Computed values

Formula & Space group & Case & Theory & Result & measured \\
\hline
Hf$_6$GeAs$_2$(10$\bar{1}$0) surface & No. 189 & slab thickness = 18.7 Å & HSE12s & DOS within ~0.2 eV of E$_F$ 0.457 states/eV per atom & - \\
NbRh & No. 123 & - & r²SCAN & DOS within ~0.4 eV of E$_F$ 0.844 states/eV per atom & - \\
scheelite-type ScVO$_4$(001) surface & - & slab thickness = 13.2 Å & HISS & calculated E$_g$ (direct) 4.842 eV & bulk ScVO4 (I41/amd): optical gap 3.49 eV (77 K, lowest band of the luminescence excitation spectrum) \\
BaCuSn & P4/nmm & (100) surface, 7.0 Å film & PBEsol & surface energy σ 0.70 J/m^2 & - \\
Ti2CrIr & P4/mmm & - & PBEsol+DMFT & highest long-lived on-site d-electron moment in the paramagnetic (PM) phase 0.475 μB; largest equal-time local magnetic moment of any d shell 2.037 μB; quasiparticle mass renormalization 1.337 & - \\
ZnV2O6 & Amm2 & neutral O vacancy (1-fold site), 36-atom cell & r²SCAN & mean outward displacement of first-shell atoms from the defect site 0.713 Å; maximum change in position of a host atom 0.713 Å & - \\
Zn$_8$S$_3$Se$_4$Te & No. 156 & indium-for-zinc substitution (InZn) (site 2 of 8), 1/24 substitution & HSE06 & calculated largest energy gap near the Fermi level 0.706 eV; calculated HOMO-LUMO gap 0.000 eV & - \\
Zr$_2$AgSe$_4$ & No. 141 & gold-for-silver substitution (AuAg), 1/4 substitution & vdW-DF-C09 & DOS within ~0.4 eV of E$_F$ 0.453 states/eV per atom & - \\